Computed values

With PBE+rVV10L, we obtain for Zn2SnGeO6 [R3, No. 146] (ε_biax = +2.4% in the (0001) plane, all other strains zero) a computed min. direct gap of 1.842 eV.

Measurements on HfSiO4 (hafnon, zircon type, I41/amd) find a density of 6.976 g/cm³ (from X-ray cell). Calculations on hafnium orthosilicate (HfSiO4) [P-4m2, No. 115] with PBE yield a mass density of 7.213 g/cc and a lattice constant a of 3.326 Å.

Calculations on cesium germanium triiodide (CsGeI3) [R3m, No. 160] with PBEsol yield a bulk modulus B_0 of 16 GPa.

When Cu3Au (Pm-3m) is measured, the volume is 13.08 Å³/atom (diffraction). Calculations on auricupride (Cu3Au) with PBEsol yield a V/N of 12.8 Å3/atom.